Computed values

With GGA-PBE, we obtain for KLaSn2O6 [P4/mmm] (+1% biaxial strain in the (001) plane) a mean electron mass of 0.18 electron masses.
With rev-vdW-DF2, we obtain for Ge₂Y₂Te₅ [P3̄m1, no. 164] a hole mass (harmonic mean over directions) of 0.624 m_e.
Calculations on Sc₂BiAlO₆ [R3, no. 146] (ε_[0001] = -2%, uniaxial) with SevenNet-0 (machine-learned potential) yield an energy relative to the unstrained cell of 2.279 meV/atom and a uniaxial stress, positive in tension of -2.994 GPa.
With PBE+U, we obtain for La3MnPbO8 [Cmcm] a largest spin moment on one atom of 1.960 μB.
Calculations on AlTaO₄ [I4̄m2, no. 119] with PBE0@PBE yield a calculated smallest direct gap of 5.057 eV.
Calculations on Y₂TaNbO₈ [C222, no. 21] (under 3 GPa) with GGA-PBE yield a lattice constant a of 5.654 Å, a lattice constant b of 10.99 Å, a lattice constant c of 5.654 Å, a density of 5.478 g/cm³ and a mean distance to the nearest neighbour of 2.012 Å.
With GGA-PBEsol, we obtain for In₂GaScN₄ [Pm, no. 6] (using the In₂GaAlN₄ cell parameters) a mean electron mass of 0.19 electron masses.
With PBE+D3(BJ), we obtain for SrSnSe₃ [P6₃/mmc, no. 194] a density of states within about 0.2 eV of the Fermi level of 0.497 states/eV per atom.
Calculations on Al2PBr [P4/mmm] with SevenNet-0 (machine-learned potential) yield a volume of 20.1 Å³ per atom.
Calculations on Ba₃HfTi₂O₉ [Pmm2, no. 25] (-2.4% equibiaxial strain in (100)) with GGA-PBE yield a lattice constant a of 4.148 Å, a lattice constant b of 11.84 Å, a lattice constant c of 4.082 Å, a density of 6.876 g/cm³, a mean distance to the nearest neighbour of 2.118 Å and a shortest distance from Ba to its first shell of neighbours of 2.768 Å.
Calculations on ZnAl2GeN4 [Pm] with GGA-PBE yield a hole mass (harmonic mean over directions) of 0.717 m_e.
Calculations on Mo₂NbGe₆ [C222, no. 21] with PET-OMat-S (machine-learned potential) yield a lowest optical phonon at the zone centre (negative if imaginary) of 114.4 cm⁻¹.
With GGA-PBEsol, we obtain for NaLi₂F₃ [Immm, no. 71] (remark: without LO-TO splitting) a top optical phonon of 430 cm⁻¹.
With MACE-MPA-0 (machine-learned potential), we obtain for LaFeSi [P4/nmm, no. 129] (ε_[110] = -1%, uniaxial) a volume of 19.5 Å³ per atom.
Calculations on ZrTiV₂Co₄Si₄ [Pm, no. 6] with GGA-PBE yield a volume of 13.0 Å³ per atom.
With rev-vdW-DF2, we obtain for GeSiC₂ [P6̄m2, no. 187] a mean electron mass of 0.43 electron masses.
In the lab, PbSe (Fm-3m) shows a volume of 28.67 Å³/atom (298 K, diffraction). With GFN1-xTB (tight binding), we obtain for PbSe [Cmcm, no. 63] (remark: doubtful: it relaxed to a cell whose proportions differ from the given one's by over 8%) a volume of 26.0 Å³ per atom.
With LDA, we obtain for GaAl₃As₃Sb [Cm, no. 8] (+1.5% shear, axes [001] and [010]) (remark: doubtful) a mean electron mass of 0.28 electron masses.
Calculations on Mg2HgZnO4 [P4/mmm] (+0.5% biaxial strain in the (100) plane) with GGA-PBEsol yield a volume of 11.2 Å³ per atom.
With r2SCAN+D3(BJ), we obtain for Cd2AsI [R3m] an energy of formation of -0.39 eV per atom.
With GGA-PBEsol, we obtain for LuLiH₂F₂ [R3m, no. 160] (under 8 GPa) a volume of 10.1 Å³ per atom.
With GGA-PBEsol, we obtain for PdFe [Pm3̄m, no. 221] (remark: not the ground state) an energy of formation of 0.11 eV per atom.
Calculations on MnZr2Al [Fm-3m] with GGA-PBE yield a volume of 17.9 Å³ per atom.
As measured, unstrained Si3N4 (c (cubic), Fd-3m) has a band gap of 4.8 eV. With HSE06@PBE, we obtain for β-Si₃N₄ (+1.6% equibiaxial strain in (112̄0), other strain components zero) a calculated smallest direct gap of 5.819 eV.